Calculated properties

r2SCAN-L gives InCdSr$_{4}$Si$_{2}$ (Pmm2, orthorhombic) (superlattice period 1 + 1) a N(E) within ~0.4 eV of E$_{F}$ of 0.592 states/eV per atom.
r2SCAN+rVV10 gives Mo2CoNi (Pmm2) a calculated electronic band gap of 0.00 eV.
DFT-r2SCAN predicts that Ag$_{2}$Zn$_{4}$NiFe (P4/mmm, tetragonal) has a net magnetic moment μ of 0.30 Bohr magnetons per atom.
DFT-r2SCAN gives CoCu2Al2 (Imm2) an a of 2.776 Å, a lattice parameter b of 3.386 Å, a cell parameter along the c axis of 13.11 Å, a volumetric mass density of 6.468 g/cm^3, an average nearest-neighbor distance of 2.454 Å and an average bond length from Cu to its 12 closest atoms of 2.600 Å.
PBEsol+DMFT gives Pb$_{2}$Rh$_{3}$Ba (P6/mmm, hexagonal) a maximum PM-phase persistent d-shell moment of 0.066 Bohr magnetons, a maximum instantaneous local moment of a d shell of 1.113 Bohr magnetons and a m*/m$_{band}$ of 1.125.
MACE-MPA-0 (machine-learned potential) gives MoCrP$_{2}$ (P$\bar{3}$m1, trigonal) (superlattice period 1 + 1) a V/N of 13.5 Å³/atom.
r2SCAN+rVV10 predicts that a sheet of NpO$_{2}$F$_{2}$ (2L, parallel, top-layer O over bottom-layer F) has a net magnetic moment μ of 0.20 Bohr magnetons per atom.
DFT (LDA) predicts that Co$_{2}$CaSiGe (I4mm, tetragonal) has a calculated electronic band gap of 0.00 eV.
r2SCAN+D3(BJ) predicts that SiGeSe$_{2}$S$_{2}$ (P2$_{1}$, monoclinic) (superlattice period 2 + 2) has a formation energy from the elements of -0.52 eV/atom.
DFT-r2SCAN gives RuCoFeGe (R$\bar{3}$m, rhombohedral) (superlattice period 2 + 2) a net magnetic moment μ of 1.25 Bohr magnetons per atom. Experimentally, RuCoFeGe (F-43m) has a saturation moment per atom of 1.25 μB (5 K, isothermal magnetisation).
MN15 predicts that SnPbTeSe (Pc, monoclinic) (superlattice period 2 + 2) has a calculated electronic band gap of 1.80 eV.
DFT-PBEsol gives WTiSi$_{2}$O$_{8}$ (Pmm2, orthorhombic) (superlattice period 2 + 2) a V/N of 9.3 Å³/atom.
PBEsol+D3(BJ) gives a sheet of SrH$_{2}$S$_{2}$ (2L, parallel, top-layer H over bottom-layer S) a conduction band minimum below the vacuum level of 1.43 eV.
MACE-MPA-0+D3(BJ) (machine-learned potential) predicts that LuYH$_{2}$ClI$_{3}$ (P3m1, trigonal) (superlattice period 2 + 2) has a V/N of 23.6 Å³/atom.
MACE-MPA-0 (machine-learned potential) predicts that B19 AuTi has a formation energy from the elements of -0.37 eV/atom.
PET-OMAD-S+D3(BJ) (machine-learned potential) predicts that Ca$_{4}$SrBaSeTe$_{5}$ (C2/m, monoclinic) (superlattice period 2 + 2) has a formation energy from the elements of -1.75 eV/atom.
PET-OMAD-S (machine-learned potential) predicts that Ti$_{2}$ZrHfGe$_{2}$ (P2$_{1}$/m, monoclinic) (superlattice period 2 + 2) has a K$_{0}$ of 120 GPa.
vdW-DF-cx predicts that IrSrO$_{3}$ (Cmcm, orthorhombic) has a net magnetic moment μ of 0.04 Bohr magnetons per atom.
DFT-PBEsol gives TaZn$_{2}$N$_{3}$ (Cmc2$_{1}$, orthorhombic) an effective mass of electrons of 0.75 m0.
DFT (LDA) gives Ir$_{2}$Nb$_{2}$SiGe (P$\bar{6}$m2, hexagonal) a V/N of 14.8 Å³/atom.
MS-PBEl gives Y$_{6}$AsPTe$_{4}$ (P2/m, monoclinic) (superlattice period 1 + 1) (remark: doubtful: it includes the strain energy of another functional's geometry) a formation energy from the elements of -1.52 eV/atom.
DFT-PBEsol predicts that CuBSeS (P-4) (2 + 2 superlattice) has a K$_{0}$ of 113 GPa.
SevenNet-l3i5 (machine-learned potential) gives NdYGa4Sb2 (P4/mmm) (1 + 1 superlattice) a V/N of 23.3 Å³/atom.
PET-OMat-S (machine-learned potential) gives ZrHf$_{2}$GeN$_{4}$O$_{2}$ (P4mm, tetragonal) (superlattice period 1 + 1) a V/N of 16.6 Å³/atom.
MS-B86bl gives Ag2SiSTe2 (Cmc21) an effective mass of electrons of 0.16 m0.
PET-OMat-S+D3(BJ) (machine-learned potential) predicts that GaAlBeTe$_{4}$ (P1, triclinic) (superlattice period 2 + 2) has a V/N of 27.9 Å³/atom.
DFT-PBEsol gives Mn2Ir5Rh5 (Pmma) (2 + 2 superlattice) a volumetric mass density of 16.27 g/cm^3, an average nearest-neighbor distance of 2.646 Å, an a of 11.31 Å, a lattice parameter b of 3.784 Å, a cell parameter along the c axis of 7.561 Å and an average bond length from Rh to its 12 closest atoms of 2.677 Å.
DFT-r2SCAN gives CuPd$_{2}$La$_{2}$ (Cmmm, orthorhombic) a formation energy from the elements of -0.62 eV/atom.
optB88-vdW gives MoTaC$_{2}$ (P$\bar{6}$m2, hexagonal) (superlattice period 4 + 4) a N(E) within ~0.4 eV of E$_{F}$ of 0.500 states/eV per atom.
DFT-r2SCAN gives Cu$_{3}$Hf$_{2}$ (P4/nmm, tetragonal) a N(E) within ~0.4 eV of E$_{F}$ of 0.414 states/eV per atom.
N12-SX predicts that PbSeS (P4/mbm, tetragonal) (superlattice period 1 + 1) has a calculated electronic band gap of 0.45 eV.
DFT (LDA) predicts that AlZn$_{2}$Ca$_{4}$ (R$\bar{3}$m, rhombohedral) (remark: doubtful: it includes the strain energy of another functional's geometry) has a formation energy from the elements of -0.16 eV/atom.